Computed values

Formula	Symmetry	System	measured	Theory	Calculated band gap [eV]
CrZn3As2Cl2	Cmm2	-	-	PW91	0.00
Al3NPAs	P3m1	biaxially strained by +2% in the (0001) plane, cell otherwise fixed	-	PBEsol0	0.36
In2NAs	P-4m2	-	-	WC	0.00
ordered Zr0.5Ti0.5Nb2N3	C2	biaxially strained by +1.6% in the (001) plane, cell otherwise fixed	-	DFT (r2SCAN)	0.00
lacunar spinel V4GeS8	-	-	band gap = 0.35 eV (cubic lacunar spinel, single crystal, 300 K, infrared reflectivity)	hybrid DFT (HSE06)	0.00
rock salt TiC	-	under 8 GPa pressure	-	DFT-PBEsol	0.00
La2Lu2N3F3	Pm	+1% (001) biaxial strain	-	DFT-PBEsol	1.17
ordered Sc0.5Al0.5N	R-3m	-	-	SCAN	1.27